Computed values

compound & space group & functional & polycrystalline shear modulus G [GPa] & E$_{iso}$ [GPa] & isotropic Poisson's ratio & elastic stiffness coefficient c$_{11}$ [GPa] & elastic stiffness coefficient c$_{12}$ [GPa] & elastic stiffness coefficient c$_{13}$ [GPa] & expt. \\
\hline
δ-AlO(OH) & Pmn2$_{1}$, no. 31 & AM05 & 147 & 343 & 0.165 & 410 & 71.2 & 90.9 & shear modulus = 145.2 GPa (single crystal, Brillouin scattering) \\
rocksalt YbAs & - & vdW-DF2 & 26.2 & 66.9 & 0.279 & 116 & 17.9 & 17.9 & C11 = 250.5 GPa (NaCl structure, single crystal, Brillouin scattering), C12 = 147.8 GPa (NaCl structure, single crystal, Brillouin scattering) \\
RTP (RbTiO(PO$_{4}$)) & - & BEEF-vdW & 45.3 & 113 & 0.249 & 137 & 39.1 & 42.8 & - \\
Sr(NO$_{3}$)$_{2}$ & Pa$\bar{3}$, no. 205 & revPBE+D3 & 11.0 & 29.4 & 0.333 & 38.6 & 24.9 & 24.9 & shear modulus = 11.5 GPa (293 K, Hill average of single-crystal elastic constants), Young's modulus = 36 GPa (298 K, Hill average of single-crystal elastic constants), Poisson's ratio = 0.347 (293 K, Hill average of single-crystal elastic constants), C11 = 42.5 GPa (at 293 K), C12 = 29.21 GPa (293 K, ultrasonic) \\
LaB$_{6}$ & Pm$\bar{3}$m, no. 221 & r2SCAN0 & 138 & 332 & 0.203 & 506 & 26.6 & 26.6 & Young's modulus = 400 GPa, Poisson's ratio = 0.2, C11 = 474 GPa (single crystal, 200 K, ultrasonic), C12 = 18.2 GPa (single crystal, 300 K, sound velocity) \\
RhSb$_{3}$ & Im$\bar{3}$, no. 204 & PBE0 & 67.7 & 167 & 0.233 & 213 & 50.5 & 50.5 & - \\
spinel ZnCr$_{2}$O$_{4}$ & - & revTPSS & 61.2 & 166 & 0.355 & 256 & 158 & 158 & - \\
EuTiO3 & Pm-3m & PBE+D3 & 105 & 265 & 0.261 & 349 & 103 & 103 & Young's modulus = 280 GPa (from the resonant ultrasound elastic moduli of Li et al.), C11 = 307.2 GPa (cubic perovskite, single crystal, 288 K, resonant ultrasound spectroscopy), C12 = 107.1 GPa (at 288 K, by resonant ultrasound spectroscopy, on a single crystal) \\
Si & - & B3LYP & 70.4 & 167 & 0.188 & 163 & 52.5 & 52.5 & shear modulus = 67 GPa (polycrystal, 298 K), Young's modulus = 160 GPa (roughly), Poisson's ratio = 0.22 (polycrystal, polysilicon), C11 = 166 GPa (diamond, single crystal, pure), C12 = 63.93 GPa (diamond, 298 K, p-type, 410 ohm cm, ultrasound), C13 = 67.4 GPa (single crystal, sample axes, axes 1 and 2 not cube axes, laser ultrasonics group velocity) \\
orthorhombic Ni$_{2}$Si & - & HSE06+D3 & 85.0 & 227 & 0.337 & 247 & 192 & 170 & Young's modulus = 160.88 GPa \\
fcc Ca & - & vdW-DF-cx & 8.09 & 21.0 & 0.296 & 22.3 & 14.5 & 14.5 & shear modulus = 7.85 GPa (fcc (A1)), Young's modulus = 20.7 GPa, Poisson's ratio = 0.31 (polycrystal, 295 K), C11 = 27.8 GPa (inelastic neutron scattering), C12 = 18.22 GPa (inelastic neutron scattering) \\
YbAgGe & P$\bar{6}$2m, no. 189 & revPBE & 29.1 & 75.3 & 0.292 & 90.5 & 37.5 & 50.7 & C11 = 61.8 GPa (ZrNiAl type, single crystal, 4.2 K, ultrasonic phase comparison) \\
chalcopyrite CdGeAs$_{2}$ & - & AM05 & 29.6 & 75.9 & 0.281 & 87.2 & 44.0 & 45.3 & shear modulus = 28 GPa, Young's modulus = 74 GPa, Poisson's ratio = 0.315, C11 = 98 GPa (single crystal), C12 = 59.6 GPa (chalcopyrite, single crystal, 290 K, ultrasonic wave velocity), C13 = 59.7 GPa (tetragonal, single crystal, 298 K) \\
rutile ZnF2 & P42/mnm & MS2 & 37.9 & 102 & 0.352 & 134 & 96.1 & 98.0 & shear modulus = 39.33 GPa (rutile, 298 K, Hill average of single-crystal constants, ultrasonic pulse), Poisson's ratio = 0.341 (rutile, 298 K, Hill average of single-crystal constants, ultrasonic pulse), C11 = 125.5 GPa, C12 = 91.8 GPa, C13 = 83 GPa \\
CdSiP$_{2}$ & I$\bar{4}$2d, no. 122 & BEEF-vdW & 39.0 & 99.4 & 0.275 & 115 & 51.2 & 58.9 & - \\
Pb$_{5}$Ge$_{3}$O$_{11}$ & P3, no. 143 & BLYP & 17.5 & 42.8 & 0.226 & 55.7 & 20.5 & 8.6 & shear modulus = 23.91 GPa (trigonal, single crystal, 298 K, Hill average of single-crystal constants, adiabatic, resonance), Poisson's ratio = 0.248 (trigonal, single crystal, 298 K, Hill average of single-crystal constants, adiabatic, resonance), C11 = 67.8 GPa (298 K, ultrasonic pulse superposition), C12 = 25.2 GPa (298 K, ultrasonic pulse superposition), C13 = 17.9 GPa (298 K, ultrasonic pulse superposition) \\
Ti$_{2}$SnC MAX phase & - & r2SCANh & 103 & 251 & 0.217 & 289 & 91.2 & 70.8 & shear modulus = 83.9 GPa, Young's modulus = 207.4 GPa, Poisson's ratio = 0.24 \\
rock-salt CaSe & Fm-3m & r2SCAN+rVV10 & 37.3 & 90.9 & 0.219 & 123 & 19.2 & 19.2 & - \\
skutterudite CoSb$_{3}$ & - & DFT-r2SCAN & 65.9 & 160 & 0.211 & 200 & 37.8 & 37.8 & shear modulus = 57 GPa (skutterudite, 298 K, 95% dense), Young's modulus = 148 GPa (skutterudite, 298 K, 99% dense), Poisson's ratio = 0.2 (skutterudite, 298 K, 99% dense) \\
Ba$_{4}$Ru$_{3}$O$_{10}$ & Cmce, no. 64 & vdW-DF2 & 38.8 & 102 & 0.315 & 154 & 65.7 & 56.4 & - \\
B$_{6}$O & R$\bar{3}$m, no. 166 & DFT-PBEsol & 207 & 479 & 0.158 & 593 & 133 & 53.8 & shear modulus = 204 GPa, Young's modulus = 470 GPa (ceramic, 298 K, with <1% boron, extrapolated to zero porosity) \\
Mn$_{3}$Al$_{2}$Si$_{3}$O$_{12}$ garnet & - & revPBE & 76.6 & 196 & 0.280 & 254 & 96.2 & 96.2 & shear modulus = 96.3 GPa (Brillouin scattering), Poisson's ratio = 0.274 (garnet, 298 K, Hill average from single-crystal constants, resonance), C11 = 310 GPa (295 K, Brillouin scattering), C12 = 113.5 GPa (spessartite, garnet, single crystal, 298 K, 95 mol% spessartite) \\
Pt & - & r2SCAN+D3 & 55.5 & 156 & 0.409 & 348 & 254 & 254 & shear modulus = 61 GPa (fcc, commercial purity), Young's modulus = 172 GPa (fcc), Poisson's ratio = 0.38 (fcc, commercial purity), C11 = 346.7 GPa (cubic, single crystal), C12 = 250.7 GPa (fcc, 298 K) \\
Th3P4-type La$_{3}$S$_{4}$ & - & optB88-vdW & 31.5 & 83.3 & 0.324 & 122 & 57.8 & 57.8 & - \\
epsilon-FeSi & P2$_{1}$3, no. 198 & r2SCAN+D3 & 175 & 428 & 0.219 & 468 & 147 & 147 & shear modulus = 116.5 GPa (ultrasonic interferometry with synchrotron X-rays), Young's modulus = 310 GPa, C11 = 346.3 GPa (single crystal, 6.5 K, ultrasonic pulse-echo), C12 = 105.8 GPa (single crystal, 6.5 K, ultrasonic pulse-echo) \\
ferroelectric NaNO$_{2}$ & - & DFT-PBE & 11.2 & 29.0 & 0.296 & 28.5 & 15.5 & 11.9 & - \\
R-phase BiFeO$_{3}$ & - & BEEF-vdW & 26.6 & 72.6 & 0.362 & 188 & 102 & 35.3 & C11 = 215 GPa (by acoustic pump-probe spectroscopy, on a single crystal) \\
almandine (Fe$_{3}$Al$_{2}$Si$_{3}$O$_{12}$) & - & r2SCAN+U & 96.5 & 245 & 0.272 & 307 & 114 & 118 & shear modulus = 92.1 GPa (polycrystal, ultrasonic), Young's modulus = 241.8 GPa (almandine), Poisson's ratio = 0.27 (almandine, 298 K, average over crystal directions), C11 = 304.8 GPa (almandine garnet, single crystal, 293 K, natural garnet), C12 = 112.3 GPa (almandine garnet, single crystal, 293 K, natural garnet) \\
rock-salt ZrC & Fm-3m & DFT-HSE06 & 182 & 435 & 0.195 & 495 & 109 & 109 & shear modulus = 165 GPa (NaCl type), Young's modulus = 402 GPa (before irradiation), Poisson's ratio = 0.196, C11 = 470 GPa (rock salt (B1)), C12 = 98.7 GPa (cubic, single crystal, 298 K) \\
helvite (Be$_{3}$Mn$_{4}$Si$_{3}$O$_{12}$S) & - & BLYP & 46.9 & 123 & 0.308 & 157 & 81.2 & 81.2 & - \\
B2 CsCl & - & vdW-DF-cx & 12.0 & 29.5 & 0.231 & 37.6 & 8.6 & 8.6 & shear modulus = 9.91 GPa (CsCl structure, polycrystal, 298 K, Voigt-Reuss-Hill average of single-crystal constants, from single-crystal elastic constants), Young's modulus = 25 GPa, Poisson's ratio = 0.27 (cubic, polycrystal, 293 K), C11 = 36.4 GPa (single crystal, 293 K, ultrasonic), C12 = 8.82 GPa (CsCl type, single crystal, 298 K, adiabatic) \\
crednerite (CuMnO$_{2}$) & - & optB88-vdW & 41.2 & 111 & 0.346 & 119 & 59.3 & 85.1 & - \\